At the PBEsol level, ScAuAgGa (F-43m, cubic) shows a heat of formation of -0.5 eV/atom. At the rVV10 level, a two-dimensional crystal of ordered TiSnS0.5Se3.5 (Cm, monoclinic) (1-layer slab) shows a heat of formation of -0.6 eV/atom. At the optPBE-vdW level, a neutral V_Co center in CoGeTe (Pbca, orthorhombic) (pure-element reservoirs, 24-atom supercell) (remark: doubtful: it includes the strain energy of another functional's geometry) shows an E_f of 1.8 eV. According to AM05, LaInZnTe3 (P21/m, monoclinic) has an effective mass of electrons of 0.23 mₑ. At the r2SCAN level, PtS2 (C2/m, monoclinic) shows a calculated E_gap of 1.1 eV. In the lab, PtS2 (P-3m1) shows a band gap of 0.7 eV (powder, quoted from Hulliger). At the r2SCAN level, a Si_Al center in Ag4Zn2Al (Cmmm, orthorhombic) (1/4 substitution) shows a lattice parameter a of 6.972 angstrom, a b lattice parameter of 8.166 angstrom, a lattice constant c of 4.157 angstrom, an average nearest-neighbor distance at the 12-coordinate dopant site of 2.793 angstrom and an atomic volume change ΔΩ/Ω0 of -0.300 %. At the HISS level, an Y_Sr center in double perovskite Sr2GdNbO6 (x_Y = 12.5%) (remark: doubtful: the cells may be in different spin or electronic states, so their differences needn't come from the stated change) shows a calculated largest energy gap near the Fermi level of 4.471 eV. According to LDA+U, LaCuO3 (R-3c, rhombohedral) has an electronic DOS in a window of about ±0.4 eV centered on the Fermi energy of 0.252 states/eV per atom. According to PET-MAD-S 1.6 (machine-learned potential), a neutral Bi_Ca center (next to 5 Ag, 3 Bi and 6 Ca) in Ca4Ag3Bi (R-3m, rhombohedral) (pure-element reservoirs, 32-atom supercell) has an E_f of 1.2 eV. According to N12, the (100) surface plane of Zr2Al3 (Fdd2, orthorhombic) (7.2 Å thick) has an electronic DOS in a window of about ±0.2 eV centered on the Fermi energy of 0.844 states/eV per atom. At the PET-MAD-S 1.6 (machine-learned potential) level, CuAgIn4Sb2Se4 (C222) shows a K0 of 48 GPa. According to PBEsol, a Ge_O center (2-fold site) in wolframite-type ZnMoO4 (x_Ge = 12.5%) (remark: doubtful: the moment doesn't fit the electron count, so bands are partly filled on this k-mesh) has a total spin moment per cell of 1.863 μ_B and a maximum site-projected spin moment of 0.822 μ_B. At the r2SCAN level, a Pb_Al center (site 1 of 2) in ordered In0.125Ga0.625Al0.25As (R3m, rhombohedral) (1/6 substitution) (remark: doubtful) shows a total spin moment per cell of 0.375 μ_B and a maximum site-projected spin moment of 0.043 μ_B. According to PBEsol+DMFT, Ti2Cr2Al7Ga5 (I-42m) has a largest paramagnetic-state d-shell local moment at long times of 1.659 μ_B, a largest instantaneous d-shell magnetic moment of 2.499 μ_B and a quasiparticle mass enhancement of 3.674. At the PET-OMat-S (machine-learned potential) level, a Fe_Rh center in V6RhCu (Pm-3, cubic) (1/4 substitution) shows a ΔE_sub of 0.6 eV. At the TPSSh level, Rb2BaCd2Se2S2 (Cm, monoclinic) (remark: doubtful: it includes the strain energy of another functional's geometry) shows an energy of mixing ΔE_mix (reference states: Rb2BaCd2Se4 and Rb2BaCd2S4, both in space group C2/m) of 1.987 meV atom⁻¹.